DFT results

At the SevenNet-l3i5+D3(BJ) (machine-learned potential) level, CdO3Si (C2/m) shows a volume per atom of 12 Å³ per atom. As measured, CdO3Si (P21/c) has a volume of 12.62 Å³/atom (293 K, diffraction).
At the GGA-PBE level, PdPtSi2 (Pmn21) shows a volume per atom of 15 Å³ per atom.
According to r²SCAN, CCaN2 (R-3m) has a volume per atom of 15 Å³ per atom. As measured, it has a volume of 14.54 Å³/atom (diffraction).
According to r²SCAN, hexagonal diamond Si (P6_3/mmc) has a volume per atom of 20 Å³ per atom. When Si (Fd-3m) is measured, the volume is 20.02 Å³/atom (diffraction).